DFT results

Experiment gives VTl3S4 (I-43m) a band gap of 1.76 eV (cubic, photoconductivity). When VTl3S4 (space group I-43m, cubic) is calculated with r²SCANh, the calculated band gap Eg is 2.81 eV.
When HfZn2 (Fd-3m) is measured, the Debye temperature is 289 K (calorimetric, low-temperature thermal measurement). We ran PBE on C15 HfZn2 (space group Fd-3m) and found that its longitudinal velocity of sound is 4.29 km s⁻¹, its shear wave velocity is 2.40 km s⁻¹ and its Debye temperature (ΘD) is 312 K.
When TaInO4 (P2/c) is measured, a = 4.829, b = 5.779, c = 5.159 Å (powder XRD, on the paper's own axes). When wolframite-type TaInO4 is calculated with PBEsol, the lattice parameter a is 4.837 angstrom, the unit cell dimension b is 5.802 angstrom, the c-axis lattice parameter is 5.161 angstrom and the ∠(a, c) is 91.27 deg.
We ran B3LYP on HoPO4 (space group I41/amd) (remark: 4f levels left out) and found that its calculated min. direct gap is 8.20 eV.
In experiments on PbBrF (P4/nmm), a = 4.18, c = 7.59 Å (PbFCl type). We ran SCAN on PbBrF (space group P4/nmm, tetragonal) and found that its lattice parameter a is 4.163 angstrom and its c-axis lattice parameter is 7.713 angstrom.
In experiments on Co2SiO4 (Pnma), the volume is 10.51 Å³/atom (2 K, diffraction). We ran PBE+U on olivine Co2SiO4 and found that its mean atomic volume is 11.0 A^3/atom.
When Pb2O3 (space group P21/c) is calculated with revTPSS, the calculated min. direct gap is 1.26 eV.
When MnSe2 (P-3m1) is measured, the saturation moment per atom is 1.3 μB (monolayer, film, approximate, MBE-grown on GaSe-seeded GaAs). When pyrite-type MnSe2 is calculated with PBE+D3 (remark: D3 may have made this false; in its own antiferromagnetic order), the magnetic moment per atom is 0.00 Bohr magnetons per atom.
We ran r²SCAN-L on chalcopyrite AlCuSe2 and found that its formation energy is -0.71 eV atom⁻¹.
When SrCl2 (Fm-3m) is measured, the band gap is 7.5 eV (Cl K and L2). We ran RPBE on fluorite-type SrCl2 (space group Fm-3m) and found that its calculated min. direct gap is 5.63 eV.
Experimentally, RuO2 (Pa-3) has a C44 of 144 GPa (Brillouin scattering). We ran SCAN on modified-fluorite RuO2 and found that its elastic tensor component C33 is 452 GPa, its elastic tensor component C44 is 177 GPa and its elastic tensor component C66 is 177 GPa.
Experimentally, Sc5Si3 (P63/mcm) has a = 7.861, c = 5.812 Å (cell quoted from ICSD entry 23932). When Sc5Si3 (space group P6_3/mcm, hexagonal) is calculated with RPBE, the lattice parameter a is 7.956 angstrom and the c-axis lattice parameter is 5.889 angstrom.